formula & space group & system & method & result & experiment \\
\hline
stannite-type CdCu$_{2}$S$_{4}$Sn & - & +1.2% uniaxial strain along [100] & PET-MAD-S 1.6 (machine-learned potential) & strain energy per atom 0.325 meV per atom; uniaxial tensile stress (negative in compression) 0.421 GPa & - \\
MgO$_{4}$S & Cmcm & at 5 GPa & PET-OMAD-S (machine-learned potential) & bulk modulus B 96 GPa & MgO4S (Cmcm): bulk modulus 64.11 GPa (neutron powder diffraction to 6.4 GPa at room temperature) \\